Q: What does DFT (r2SCAN) give for tetragonal Ni3WZn2 [P4/mmm]?
A: The bulk modulus is 199 GPa.

Q: What does DFT (r2SCAN) give for tetragonal BaGa6Zn2 [P4/mmm]?
A: The bulk modulus is 56 GPa.

Task: estimate the DFT (r2SCAN) result for cubic AlLaO3.
Answer: bulk modulus 212 GPa
As measured, AlLaO3 (rhombohedral perovskite, R-3c) has a bulk modulus of 177 GPa (XRD).

Task: estimate the DFT (r2SCAN) result for orthorhombic Fe3O3S2Sr2 [Pbam].
Answer: bulk modulus 93 GPa